(100)-oriented Fe2BaPAs surface in I4mm, 3.9 Å thick film
functional: RPBE
remark: doubtful
valence band maximum below the vacuum level: 3.91 eV

MoW3Si8 in Cmmm, neutral antisite molybdenum on the tungsten sublattice (site 1 of 2), 36-atom cell, μ_i = μ_i(pure element)
functional: PET-OMAD-S (machine-learned potential)
formation enthalpy: -0.46 eV

Al3GaAs2Sb2 in Pm
functional: HSE
calculated bandgap: 1.07 eV

Si3C2Ge in P2_1, substitutional bismuth on the germanium site, 1 in every 4 substituted
functional: PET-OMat-S (machine-learned potential)
substitutional energy: 2.52 eV

(100)-oriented In3P2As surface in I-4m2, 6.4 Å thick film
functional: GGA-PBE
EA: 4.47 eV

SnF2 in P4_12_12
functional: HSE03
calculated minimum direct band gap: 4.704 eV

Pt2Si3 in P63/mmc, (0001) surface, 12.1 Å film
functional: optB88-vdW
density of states within about 0.2 eV of the Fermi energy: 0.306 states/eV per atom

BiI3 in P-31m, freestanding sheet, 1-layer-thick film
functional: PBE+D3(BJ)
valence band maximum below the vacuum level: 6.45 eV
observed: BiI3 (R-3): ionisation energy = 6 eV (film, ultraviolet photoelectron spectroscopy)

(11-20)-oriented Ta2CS surface in R-3m, 8.1 Å thick film
functional: r²SCAN
calculated bandgap: 0.00 eV

SnSi5C6 in P3m1, substitutional gallium on the silicon site (site 5 of 5), 1 in every 20 substituted
functional: GGA-PBEsol
calculated maximum gap around the Fermi energy: 1.208 eV
calculated HOMO-LUMO gap: 0.000 eV

NbTi2HfN4 in P3m1, substitutional molybdenum on the titanium site (site 1 of 2), 1 in every 8 substituted
functional: GGA-PBEsol
remark: doubtful: it includes the strain energy of another functional's geometry
substitutional energy: 2.71 eV

(100)-oriented NbSiAs surface in P4/nmm, 8.7 Å thick film
functional: r²SCAN
surface energy: 1.98 J/m^2

CoIr2Ni5Si8 in Pm
functional: MACE-MPA-0 (machine-learned potential)
bulk modulus B_0: 170 GPa

In2SeS in Pmn2_1
functional: GGA-PBE
CBM effective mass: 0.33 m0

Al2TeSe in R3m
functional: r2SCAN+D3(BJ)
calculated bandgap: 1.14 eV

(11-20)-oriented SnPb4Te5 surface in R-3m, 4.5 Å thick film
functional: r²SCAN
valence band maximum below the vacuum level: 4.85 eV

D019 Ir3W, substitutional tantalum on the tungsten site, 1 in every 6 substituted
functional: GGA-PBEsol
substitutional energy: -1.36 eV

NiCoFe in Imm2
functional: GGA-PBE
density of states within about 0.2 eV of the Fermi energy: 1.133 states/eV per atom
average Fermi velocity: 2.449 10⁵ m/s
spin polarisation near the Fermi level: -72.42 %
largest on-site spin moment: 2.582 μB

Ge5Si in Imm2, (010) surface, 12.0 Å film, hydrogen-capped
functional: GLLB-SC
calculated minimum direct band gap: 1.393 eV

(11-20)-oriented ZnCdMg2S4 surface in P3m1, 6.0 Å thick film
functional: GGA-PBE
EA: 3.54 eV

AlGa7As8 in Pm, neutral arsenic-site vacancy (site 6 of 6), 32-atom cell, μ_i = μ_i(pure element)
functional: SevenNet-l3i5+D3(BJ) (machine-learned potential)
formation enthalpy: 2.72 eV

SrNiO2 in Cmcm, (001) surface, 7.4 Å film
functional: GGA-PBEsol
valence band maximum below the vacuum level: 3.40 eV

MoWTe4 in Pmmn, freestanding sheet, N = 2 layers
functional: rev-vdW-DF2
EA: 3.97 eV

FeGa3 in P42/mnm
functional: GGA-PBE
a-axis lattice constant: 6.266 angstrom
c-axis length: 6.566 angstrom
crystal density: 6.827 g/cc
average nearest-neighbor distance: 2.382 angstrom
shortest interatomic distance d_min: 2.366 angstrom
observed: a = 6.253, c = 6.546 Å (1.5 K, neutron powder diffraction)